Task: estimate the r²SCAN result for NaNbS6 [Cc].
Answer: volume per atom 21.7 Å3/atom

Task: estimate the r²SCAN result for α-NaAsF6.
Answer: volume per atom 13.6 Å3/atom

Q: What does r2SCAN+U give for Cs2Co2O5 [R-3m]?
A: The volume per atom is 23.5 Å3/atom.

Task: estimate the r²SCAN result for β-FeB.
Answer: volume per atom 8.1 Å3/atom
When it is measured, the volume is 8.23 Å³/atom (300 K, diffraction).

Task: estimate the r²SCAN result for shandite-type Ni3In2S2.
Answer: volume per atom 16.1 Å3/atom

Task: estimate the r2SCAN+rVV10 result for the Mn-Co-Al compound MnCo4Al3 [Im-3m].
Answer: volume per atom 11.2 Å3/atom

Task: estimate the GGA-PBE result for BaLa2NiO5 [I4/mcm].
Answer: volume per atom 15.5 Å3/atom

Task: estimate the r2SCAN+U result for CrCl [P2/c].
Answer: volume per atom 21.4 Å3/atom

Q: What does GGA-PBE give for the cesium zinc tin phosphide Cs2Zn3SnP4 [P4_2/mcm]?
A: The volume per atom is 26.2 Å3/atom.

Q: What does r2SCAN+U give for the cesium chromium chloride Cs2CrCl4 [C2/c]?
A: The volume per atom is 32.9 Å3/atom.

Q: What does r²SCAN give for the copper vanadium sulfide CuV2S4 [I4_1/amd]?
A: The volume per atom is 17.1 Å3/atom.

Task: estimate the HSEsol result for the cesium tin chloride CsSnCl3 [R3m].
Answer: volume per atom 34.7 Å3/atom
In the lab, CsSnCl3 (Pm-3m) shows a volume of 33.35 Å³/atom (diffraction).

Task: estimate the r²SCAN result for the sodium silver bismuth oxide Na2AgBiO4 [P2/c].
Answer: volume per atom 13.5 Å3/atom

Task: estimate the r²SCAN result for the scandium tungsten osmium boride ScW3OsB5 [Cmcm] (spin-unpolarized).
Answer: volume per atom 10.5 Å3/atom

Q: What does HSE give for La2AsO2 [C2/m]?
A: The volume per atom is 22.4 Å3/atom.

Task: estimate the r²SCAN result for LiTcIr2 [P-6m2].
Answer: volume per atom 14.0 Å3/atom

Q: What does r²SCAN give for the Zr-Ga compound Zr2Ga [I4/mcm]?
A: The volume per atom is 20.3 Å3/atom.
As measured, Zr2Ga (I4/mcm) has a volume of 20.39 Å³/atom (diffraction).

Q: What does r²SCAN give for the Zr-Pt-Sn compound Zr2Pt2Sn [P4_2/mnm]?
A: The volume per atom is 19.4 Å3/atom.

Q: What does r²SCAN give for La3Te2I5 [P2_1/m]?
A: The volume per atom is 41.9 Å3/atom.

Q: What does r²SCAN give for V4C2N [P2_1/m]?
A: The volume per atom is 9.8 Å3/atom.

Q: What does r²SCAN give for ThAgGeSb [P4/nmm]?
A: The volume per atom is 24.4 Å3/atom.

Q: What does r2SCAN+rVV10 give for the potassium hafnium selenide KHf2Se6 [Immm]?
A: The volume per atom is 24.2 Å3/atom.

Task: estimate the r2SCAN+D4 result for YSc2Te2Br5 [P-1].
Answer: volume per atom 34.5 Å3/atom

Q: What does r2SCAN+U give for FeMoO4 [I-4m2]?
A: The volume per atom is 26.4 Å3/atom.